Computed values

According to LDA, a sheet of TaSe2 in P63/mmc (4 layers) has an average DOS within approximately ±0.2 eV of the Fermi level of 0.821 states/eV per atom.
At the PBEsol+D3(BJ) level, a two-dimensional crystal of BiSbTe₃ in No. 160 (2 layers) (remark: doubtful) shows an electron affinity (EA) of 4.50 eV.
At the SevenNet-0 (machine-learned potential) level, a (001)-oriented surface of CaGe in No. 63 (7.9 Å film) shows a specific surface energy of 0.68 J/m2.
At the PBEsol level, a (11-20)-oriented surface of WC-type niobium nitride in No. 187 (4.4 Å film) shows a mean NN distance of 2.099 Å, a film thickness measured between the outermost atomic centers of 2.756 Å and a shortest interatomic distance of 2.054 Å.
At the PBEsol+D3 level, a neutral In-on-P antisite (next to 3 Ga and 1 In) in ordered In₀.₅Ga₀.₅P in No. 156 (36-atom cell, from the pure elements) (remark: doubtful: it includes the strain energy of another functional's geometry) shows an E_form of 2.32 eV.
According to PBE0@PBE, the (010) surface of SrMgF4 in Cmc21 (14.7 Å film) has a calculated minimum direct band gap of 9.203 eV.
At the PBE level, a (110)-oriented film of NaLiGaH₂ (about 8 Å thick (on the ordered crystal's own axes)) shows an electron work function of 2.22 eV.
At the WC level, a (110)-oriented surface of RuIr in No. 123 (9.6 Å film) shows an average DOS within approximately ±0.2 eV of the Fermi level of 1.321 states/eV per atom.
At the r²SCAN+D3(BJ) level, 3R-Nb₂CS₂ shows a V/N of 15.8 Å³ per atom. In experiments on Nb2CS2 (R-3m), the volume is 15.76 Å³/atom (diffraction).
According to revPBE, a (001)-oriented surface of rocksalt lutetium bismuthide (15.5 Å film) has an average DOS within approximately ±0.2 eV of the Fermi level of 0.137 states/eV per atom.
At the PBE+D3(BJ) level, a sheet of Ta2Nb2SSe7 in Cm (1 layer) shows a cleavage energy Ecl of 0.56 J/m2.
According to PBEsol, a (11-20)-oriented surface of Cd₂HgSeTe₂ in No. 156 (6.7 Å film) has a mean NN distance of 2.688 Å, a film thickness measured between the outermost atomic centers of 5.064 Å and a shortest interatomic distance of 2.582 Å.
According to PBEsol, a sheet of Al3GaTe2SeS has an ionization energy of 5.61 eV.
According to PBE, a (010)-oriented surface of baddeleyite-type hafnium oxide (5.2 Å film) has an electron affinity (EA) of 1.99 eV. Experimentally, HfO2 (phase not stated) has an electron affinity of 2.7 eV.
According to PBEsol, a neutral missing Ge atom (site 1 of 3) in ordered Ge₀.₃₇₅Si₀.₆₂₅ in No. 156 (32-atom cell) has a calculated HOMO-LUMO energy gap ΔEHL of 0.000 eV.
At the PBE level, Cd₂ZnS₃ in No. 156 shows a unit cell dimension a of 4.063 Å and a lattice parameter c of 10.04 Å.
According to r2SCAN, an In-on-Cu substitution in CuTi₂S₄ in No. 141 (1 in 4) (remark: doubtful: it includes the strain energy of another functional's geometry) has a substitution energy E_sub of 0.54 eV.
At the PBE level, a (110)-oriented surface of MnNi₂ in No. 139 (3.7 Å film) shows an average DOS within approximately ±0.2 eV of the Fermi level of 1.192 states/eV per atom, a spin polarisation near the Fermi level of -48.46 % and a highest spin magnetic moment among all atomic sites of 3.714 μB.
According to PBE, a neutral Te vacancy in PtTe2 in P-3m1 (27-atom cell) has an average outward breathing displacement of the defect's nearest neighbours of 0.062 Å and a max. displacement of host atoms of 0.111 Å.
According to PBE+D3(BJ), Se₂S in No. 5 has a V/N of 23.9 Å³ per atom.
At the RPBE level, a (11-20)-oriented surface of wurtzite cadmium selenide (10.8 Å film) (remark: doubtful: it includes the strain energy of another functional's geometry) shows a specific surface energy of 0.15 J/m2.
According to PBE+D3(BJ), a sheet of PtNiO4 in C2/m (2 layers) has a mean NN distance of 1.927 Å, a thickness between the outermost atoms of 6.339 Å and an average interlayer distance d of 4.404 Å.
At the PET-MAD-S 1.6 (machine-learned potential) level, a (101)-oriented surface of L10 PdZn (4.4 Å film) shows a specific surface energy of 1.27 J/m2.
At the PBEsol+D3(BJ) level, CsK₅Cl₆ in No. 12 (remark: doubtful: it includes the strain energy of another functional's geometry) shows an E_form of -2.08 eV per atom.
According to PBEsol, a (001)-oriented film of TiRuSi (about 7 Å thick (on the ordered crystal's own axes), with Pt for the outermost Si) has an average DOS within approximately ±0.2 eV of the Fermi level of 0.764 states/eV per atom.
According to LDA, a (100) film of MgSn (about 11 Å thick (on the ordered crystal's own axes)) has a unit cell dimension a of 4.839 Å, a length of lattice vector b of 5.397 Å, a mean NN distance of 2.904 Å and a thickness between the outermost atoms of 8.781 Å.
At the revPBE+D3(BJ) level, an As-on-C substitution in Pb₂CSe₂ in No. 119 (1 in 5) shows an average DOS within approximately ±0.4 eV of the Fermi level of 0.230 states/eV per atom.
At the LDA level, TiPd₄Te₆Se₄ in No. 156 shows an average DOS within approximately ±0.4 eV of the Fermi level of 0.489 states/eV per atom.
According to PBE, a Cu-on-Ni substitution in Co₃NiSi₈ in No. 139 (1 in 4) has an average DOS within approximately ±0.4 eV of the Fermi level of 0.251 states/eV per atom.
At the PBE level, a two-dimensional crystal of lead selenide shows an ionization energy of 4.48 eV.
At the PBE level, a (100)-oriented surface of FeNi₆ in No. 12 (8.2 Å film) shows a specific surface energy of 2.17 J/m2.
According to SevenNet-0 (machine-learned potential), a (11-20)-oriented surface of CoNiSi₄ in No. 166 (5.7 Å film) has a specific surface energy of 0.99 J/m2.